Task: estimate the r2SCAN result for NbRu2Ta3W2 (space group Pmm2, orthorhombic).
Answer: formation energy -0.30 eV/atom

Task: estimate the HSE06 result for AlCuV2 (space group P4/mmm, tetragonal) (remark: without LO-TO splitting).
Answer: highest zone-center phonon 369 cm-1

Task: estimate the HSEsol result for Cd3Te5Zn2 (space group R3m, rhombohedral).
Answer: volume 31.5 Å³/atom

Task: estimate the r2SCAN result for PbMgSeTe (space group R3m).
Answer: lowest optical phonon at the zone centre (negative if imaginary) 57.21 cm⁻¹

Task: estimate the r2SCAN result for Mg2Hf2AsP3 (space group Pm).
Answer: formation energy -1.03 eV/atom

Task: estimate the HSE06 result for Al3Co2Ni (space group P4/mmm, tetragonal).
Answer: volume 11.3 Å³/atom

Q: What does PET-MAD-S 1.6 (machine-learned potential) give for Ca3S7SeZn5 (space group P3m1, trigonal)?
A: The volume is 23.8 Å³/atom.

Task: estimate the MS1 result for Cs2SnSrTe4 (space group I-42m, tetragonal).
Answer: volume 45.2 Å³/atom

Q: What does SevenNet-l3i5 (machine-learned potential) give for GaPPt5 (space group P4/mmm, tetragonal) (uniaxial strain ε = -4.5% along [110])?
A: The energy relative to the unstrained cell is 23.50 meV/atom and the uniaxial stress, positive in tension is -12.03 GPa.

Task: estimate the r2SCANh+SOC result for I4In2Sn (space group C2/m, monoclinic) (under 1.5 GPa pressure).
Answer: calculated smallest direct gap 1.096 eV

Q: What does WC give for Ba2CoGa (space group R3m, rhombohedral)?
A: The density of states within about 0.2 eV of the Fermi level is 1.220 states/eV per atom.

Q: What does r2SCAN give for Ag2ScAlO4 (space group P-3m1) (1 + 1 superlattice) (remark: doubtful: two programs disagree under PBEsol)?
A: The lattice thermal conductivity along the c axis at 300 K is 23.04 W/(m K).

Q: What does HSE06 give for Sr2Zr3O8 (space group C2/m) (remark: doubtful: two programs disagree under PBEsol)?
A: The formation energy is -3.42 eV/atom.

Task: estimate the BEEF-vdW result for Ag2ZnSnS4 (space group I-42m) (+1.5% biaxial strain in the (001) plane, other dimensions held).
Answer: energy relative to the unstrained cell 3.138 meV/atom and mean in-plane stress, positive in tension 1.454 GPa

Task: estimate the r2SCAN result for Al4W3 (space group I4/mmm, tetragonal).
Answer: bulk modulus 180 GPa

Q: What does LDA give for MgScZr2 (space group Pmm2, orthorhombic)?
A: The volume is 21.6 Å³/atom.

Q: What does PBEsol give for CoCu2In2 (space group P3m1, trigonal) (at the lattice parameters of CoAu2In2)?
A: The mean distance to the nearest neighbour is 2.598 Å and the mean distance from the Cu site to its first shell of neighbours is 2.796 Å.

Q: What does AM05 give for FeRuScTi (space group F-43m, cubic) (at the lattice parameters of ScZrRuFe)?
A: The calculated band gap is 0.00 eV.

Task: estimate the PBEsol result for AlGa4Sb5 (space group I-4m2, tetragonal) (remark: doubtful: the gap is so narrow that the bands may be inverted).
Answer: hole mass (harmonic mean over directions) 0.043 m_e

Task: estimate the r2SCAN result for F6HgLi2Mg (space group R3, rhombohedral) (uniaxial strain ε = +1% along [0001]).
Answer: mean transverse strain -0.216 %

Task: estimate the HSE06 result for Co2NiPtZr8 (space group P422, tetragonal).
Answer: calculated band gap 0.00 eV

Task: estimate the MACE-MPA-0 (machine-learned potential) result for BaH8PdPtSr (space group Cm, monoclinic).
Answer: volume 13.8 Å³/atom

Task: estimate the RPA@r2SCAN result for CaBeSbH (space group P3m1).
Answer: formation energy -0.65 eV/atom

Q: What does PBEsol give for SrNiCu2 (space group R-3m)?
A: The elastic Debye temperature is 285.4 K.

Q: What does N12 give for AuInSb2 (space group P4/mmm)?
A: The lowest optical phonon at the zone centre (negative if imaginary) is 58.10 cm⁻¹.

Q: What does r2SCAN+D3(BJ) give for InTaO4 (indium tantalate) (space group I4_1md, tetragonal)?
A: The volume is 12.2 Å³/atom.
In experiments on InTaO4 (P2/c), the volume is 11.98 Å³/atom (diffraction).

Q: What does r2SCAN give for PbSnZn2Te4 (space group I-4)?
A: The electron effective mass is 0.44 m_e.

Q: What does PET-OMat-S (machine-learned potential) give for Co2Ir2Sb4TeSe3 (space group P1)?
A: The shear modulus (Hill average) is 66.07 GPa, the Young's modulus (Hill average) is 165.4 GPa, the highest zone-centre vibration of the computed cell is 260.5 cm⁻¹, the energy of mixing from Ir4Sb4TeSe3 and Co4Sb4TeSe3 in the R3 structure is 4.770 meV/atom, the Poisson's ratio (Hill average) is 0.252 and the longitudinal speed of sound in a polycrystal is 4.608 km/s.

Task: estimate the HSE06+D3 result for AsBrTe (space group P6_3mc, hexagonal) (remark: without LO-TO splitting).
Answer: highest zone-center phonon 249 cm-1

Q: What does HSE06 give for diamond-cubic germanium (space group Fd-3m, cubic)?
A: The calculated smallest direct gap is 0.892 eV.

Task: estimate the r2SCAN+D3(BJ)-ATM+SOC result for BaAlSiF (space group P4/nmm).
Answer: volume 21.5 Å³/atom

Q: What does PET-MAD-S 1.6 (machine-learned potential) give for Cd2MgSeTe2 (space group Cm, monoclinic)?
A: The lowest optical phonon at the zone centre (negative if imaginary) is 37.53 cm⁻¹, the mean lattice thermal conductivity at 300 K is 4.595 W/(m K) and the mean lattice thermal conductivity at 300 K with a single isotope of each element is 4.687 W/(m K).